Task: estimate the r2SCAN+rVV10 result for cubic ScCu₄Zn (F4̄3m, cubic).
Answer: formation energy -0.23 eV/atom

Task: estimate the r2SCAN+D3(BJ)-ATM result for hexagonal K₂SeS (P6₃mc, hexagonal).
Answer: volume 31.2 Å³/atom

Task: estimate the DFT-PBEsol result for orthorhombic MoRh (Cmmm, orthorhombic) (remark: doubtful: it relaxed to a cell whose proportions differ from the given one's by over 8%).
Answer: density of states within about 0.4 eV of the Fermi level 0.629 states/eV per atom

Task: estimate the LDA+SOC result for tetragonal ScHfAu₄ (P4/mmm, tetragonal).
Answer: density of states within about 0.2 eV of the Fermi level 0.297 states/eV per atom

Q: What does DFT (r2SCAN) give for orthorhombic AlBN₂ (Pmc2₁, orthorhombic) (at 6 gigapascals)?
A: The volume is 7.9 Å³/atom.

Task: estimate the revTPSS result for orthorhombic CaMgSeS (Amm2, orthorhombic) (remark: doubtful).
Answer: hole mass (harmonic mean over directions) 0.472 m_e

Q: What does r2SCAN0 give for tetragonal SnGeSi₄ (I4̄m2, tetragonal) (-2.25% equibiaxial strain in (001))?
A: The calculated band gap is 1.38 eV.

Task: estimate the r2SCAN+D4 result for monoclinic MgZn₇S₄O₄ (Cm, monoclinic) (remark: doubtful).
Answer: hole mass (harmonic mean over directions) 0.570 m_e

Task: estimate the r2SCAN-L result for rhombohedral NiSnF₆ (R3̄, rhombohedral) (uniaxial strain ∥ [0001]: -3%).
Answer: volume 12.8 Å³/atom
Experimentally, unstrained NiSnF6 (R-3) has a volume of 13.18 Å³/atom (diffraction).

Q: What does DFT-PBEsol give for tetragonal AgCuZnSiTe₄ (I4̄, tetragonal)?
A: The volume is 27.5 Å³/atom.

Task: estimate the B3PW91 result for In4AlAs5 (I-4m2).
Answer: calculated band gap 0.97 eV

Task: estimate the DFT-PBEsol result for half-Heusler LiAlSi (remark: without LO-TO splitting).
Answer: highest zone-center phonon frequency 372 cm-1